Simulation summary

With DFT (LDA), we obtain for tetragonal Pd₇W (I4/mmm, no. 139) a density of states within about 0.2 eV of the Fermi energy of 0.746 states/eV per atom.
With OFR2, we obtain for cubic Ir₇Cu (Fm-3m, no. 225) a density of states within about 0.2 eV of the Fermi energy of 1.366 states/eV per atom.
With AM05, we obtain for hexagonal GaV₂Si (P6₃/mmc, no. 194) a density of states within about 0.2 eV of the Fermi energy of 0.852 states/eV per atom.
Calculations on rhombohedral ZnAg₂IrSc₄ (R-3m, no. 166) (at 12 GPa) with AM05 yield a density of states within about 0.2 eV of the Fermi energy of 0.719 states/eV per atom.
With DFT (r2SCAN), we obtain for tetragonal MgSiBi₂ (P4/mmm, no. 123) a density of states within about 0.2 eV of the Fermi energy of 0.492 states/eV per atom and a mean Fermi velocity ⟨vF⟩ of 9.337 10⁵ m/s.
With DFT (LDA), we obtain for tetragonal Al₃NiPt₂ (P4/mmm, no. 123) a density of states within about 0.2 eV of the Fermi energy of 0.347 states/eV per atom.
Calculations on orthorhombic Br (Immm, no. 71) with LDA (VWN) yield a density of states within about 0.2 eV of the Fermi energy of 0.719 states/eV per atom and a mean Fermi velocity ⟨vF⟩ of 6.631 10⁵ m/s.
With hybrid DFT (HSE06), we obtain for cubic Al₂Pd (Fm-3m, no. 225) (-1% biaxial strain in the (110) plane) a density of states within about 0.2 eV of the Fermi energy of 0.326 states/eV per atom, a mean Fermi velocity ⟨vF⟩ of 12.44 10⁵ m/s, a strain energy Es of 2.284 meV per atom and an average in-plane stress (σxx + σyy)/2 (tensile > 0) of -2.017 GPa.
With DFT (PBEsol), we obtain for tetragonal Al₂CuMo (P4/mmm, no. 123) a density of states within about 0.2 eV of the Fermi energy of 0.665 states/eV per atom and a mean Fermi velocity ⟨vF⟩ of 3.156 10⁵ m/s.
With SCAN+rVV10, we obtain for tetragonal Mn₂YbGe₂ (I4/mmm, no. 139) (+1.6% biaxial strain in the (001) plane) (remark: not the ground state; 4f moments left out) a density of states within about 0.2 eV of the Fermi energy of 0.422 states/eV per atom, a spin polarization near the Fermi level of -10.12 % and a maximum spin magnetic moment on a single atom of 3.885 Bohr magnetons. In the lab, Mn2YbGe2 (I4/mmm) shows an ordered moment of 3.03 μB (for Mn, at 10 K, by neutron diffraction, on a powder).
With DFT (PBEsol), we obtain for tetragonal NiRh₂Lu (P4/mmm, no. 123) a density of states within about 0.2 eV of the Fermi energy of 1.226 states/eV per atom and a mean Fermi velocity ⟨vF⟩ of 3.061 10⁵ m/s.
Calculations on trigonal Au₃CuAg₂ (P3m1, no. 156) with DFT (PBEsol) yield a density of states within about 0.2 eV of the Fermi energy of 0.298 states/eV per atom.
With r2SCAN+D3(BJ), we obtain for ScBN2 (P21/m) a density of states within about 0.2 eV of the Fermi energy of 0.266 states/eV per atom.
With r2SCAN+D3(BJ), we obtain for In3BN2P2 (P3m1) (at 3 GPa) a density of states within about 0.2 eV of the Fermi energy of 0.079 states/eV per atom.
With DFT (PBEsol), we obtain for TaNbMo8 (P4/m) (-0.5% biaxial strain in the (100) plane) a density of states within about 0.2 eV of the Fermi energy of 0.507 states/eV per atom, a strain energy Es of 1.110 meV per atom and an average in-plane stress (σxx + σyy)/2 (tensile > 0) of -2.179 GPa.
With hybrid DFT (HSE06), we obtain for rhombohedral AlCu₂Sr₂ (R-3m, no. 166) (+1.2% biaxial strain in the (0001) plane) a density of states within about 0.2 eV of the Fermi energy of 0.518 states/eV per atom.
Calculations on tetragonal GaZr₄Si (I422, no. 97) (at 6 GPa) with DFT (PBEsol) yield a density of states within about 0.2 eV of the Fermi energy of 0.709 states/eV per atom.
Calculations on orthorhombic HgAuS (Cmcm, no. 63) with DFT (r2SCAN) yield a density of states within about 0.2 eV of the Fermi energy of 0.522 states/eV per atom.
With DFT (LDA), we obtain for monoclinic GaCuTe₂ (Pm, no. 6) a density of states within about 0.2 eV of the Fermi energy of 0.076 states/eV per atom.
With hybrid DFT (HSE06), we obtain for hexagonal GaTi₂N (P6₃/mmc, no. 194) (+1.5% uniaxial strain along [0001]) a density of states within about 0.2 eV of the Fermi energy of 0.302 states/eV per atom, a strain energy Es of 2.083 meV per atom and a uniaxial tensile stress (negative in compression) of 3.862 GPa.
With PBEsol+SOC, we obtain for hexagonal CoKBr₃ (P6₃/mmc, no. 194) (no spin) a density of states within about 0.2 eV of the Fermi energy of 1.144 states/eV per atom.
With PBEsol+SOC, we obtain for Ce2Pt4ZnPb3 (P-4m2) a density of states within about 0.2 eV of the Fermi energy of 2.133 states/eV per atom, a maximum spin magnetic moment on a single atom of 0.544 Bohr magnetons and a magnitude of the largest atomic orbital magnetic moment of 0.567 Bohr magnetons.
With DFT (LDA), we obtain for Cu (+3% uniaxial strain along [001]) a density of states within about 0.2 eV of the Fermi energy of 0.288 states/eV per atom, a mean Fermi velocity ⟨vF⟩ of 11.16 10⁵ m/s, a strain energy Es of 2.955 meV per atom and a uniaxial tensile stress (negative in compression) of 3.047 GPa.
Calculations on orthorhombic Cu₃Au₄Pt (Pmmm, no. 47) with DFT (PBEsol) yield a density of states within about 0.2 eV of the Fermi energy of 0.330 states/eV per atom.
Calculations on beta-USi₂ (+3% biaxial strain in the (10-10) plane, other dimensions held) with PBEsol+SOC yield a density of states within about 0.2 eV of the Fermi energy of 1.885 states/eV per atom, a maximum spin magnetic moment on a single atom of 1.085 Bohr magnetons and a magnitude of the largest atomic orbital magnetic moment of 1.596 Bohr magnetons.
With mBEEF, we obtain for TiNbN2 (P4/mmm) (+0.8% biaxial strain in the (001) plane) a density of states within about 0.2 eV of the Fermi energy of 0.460 states/eV per atom, a mean Fermi velocity ⟨vF⟩ of 7.986 10⁵ m/s and an average in-plane stress (σxx + σyy)/2 (tensile > 0) of 5.342 GPa.
Calculations on NiAs-type AlAs (P6₃/mmc, no. 194) (+2% biaxial strain in the (0001) plane) with r2SCAN+D3(BJ) yield a density of states within about 0.2 eV of the Fermi energy of 0.117 states/eV per atom, a strain energy Es of 8.363 meV per atom and an average in-plane stress (σxx + σyy)/2 (tensile > 0) of 3.822 GPa.
Calculations on orthorhombic V₃CP (Cmcm, no. 63) (+0.5% biaxial strain in the (001) plane) with DFT (PBEsol) yield a density of states within about 0.2 eV of the Fermi energy of 0.738 states/eV per atom, a strain energy Es of 0.515 meV per atom and an average in-plane stress (σxx + σyy)/2 (tensile > 0) of 1.699 GPa.
With DFT (r2SCAN), we obtain for tetragonal Nb₂CaSrO₆ (P4/mmm, no. 123) a density of states within about 0.2 eV of the Fermi energy of 0.252 states/eV per atom.
Calculations on cubic SnNiPtMn (F-43m, no. 216) (at 4 GPa) with WC yield a density of states within about 0.2 eV of the Fermi energy of 0.593 states/eV per atom, a mean Fermi velocity ⟨vF⟩ of 4.999 10⁵ m/s, a spin polarization near the Fermi level of -26.55 % and a maximum spin magnetic moment on a single atom of 3.588 Bohr magnetons.
Calculations on tetragonal Rh₄ZrY₃ (P4/mmm, no. 123) (+2% biaxial strain in the (001) plane, other dimensions held) with MS-B86bl (remark: doubtful: the k-mesh, or the interpolation on it, may be too coarse) yield a density of states within about 0.2 eV of the Fermi energy of 0.572 states/eV per atom.
Calculations on MgLi4P2 (Cmmm) with vdW-DF3-opt1 yield a density of states within about 0.2 eV of the Fermi energy of 0.237 states/eV per atom.